BiTaS4 (space group I41/a)
functional: DFT (r2SCAN)
cell volume per atom: 24.0 Å³ per atom

AlGa2InAs2P2 (space group P2)
functional: HSE12
remark: doubtful: it includes the strain energy of another functional's geometry
mixing energy relative to InGa2AlP4 and InGa2AlAs4 in the P-42m structure: 7.359 meV atom⁻¹

FeScO3 (space group Amm2)
functional: r²SCAN+SOC
remark: not the ground state
maximum local spin moment: 4.086 μ_B
maximum absolute local orbital moment: 0.013 μ_B
experiment: FeScO3 (R3c): ordered moment = 3.71 μB (for Fe, roughly, at 5 K)

AlGa2InP4 (space group Pmm2)
functional: PET-MAD-S 1.6 (machine-learned potential)
cell volume per atom: 21.6 Å³ per atom